crystal & space group & case & functional & calculated smallest valence-to-conduction band separation at the same k-point [eV] & lab value \\
\hline
Tl2Hg3Se4 & C2/c & on the r2SCAN+rVV10 structure & G0W0 from r2SCAN, plus r2SCAN's shift by spin-orbit coupling & 1.97 & optical gap 1.57 eV (at an unstated temperature) \\
tetragonal lanthanum copper oxytelluride & No. 129 & geometry: r2SCAN & LC-ωPBE & 6.51 & band gap 2.3 eV (ZrCuSiAs type) \\
monoclinic Ba$_2$RbP$_5$O$_{15}$ & No. 7 & - & B3LYP & 7.29 & - \\
rock-salt sodium fluoride & - & - & HSEsol & 8.57 & band gap 11.5 eV (approximate value) \\
orthorhombic KYTe$_2$O$_6$ & No. 62 & geometry: r2SCAN & DD-RSH-CAM with spin-orbit coupling & 5.70 & - \\
chalcopyrite ZnSnP2 & I-42d & - & PBE & 0.68 & band gap 1.45 eV (chalcopyrite) \\
orthorhombic ZrCuCsS$_3$ & No. 63 & geometry: r2SCAN & r2SCAN with spin-orbit coupling & 0.87 & band gap 1.42 eV (diffuse reflectance) \\
wurtzite copper hydride & - & - & PBEsol & 1.36 & - \\